Benchmark for SrPtSb-type BaPtAs

Lattice constant c
- calculated, r²SCAN: 4.804 Å
- experiment: 4.761 Å (single crystal, 100 K, single-crystal X-ray diffraction)

Lattice constant a
- calculated, r²SCAN: 4.332 Å
- experiment: 4.308 Å (single crystal, 100 K, single-crystal X-ray diffraction)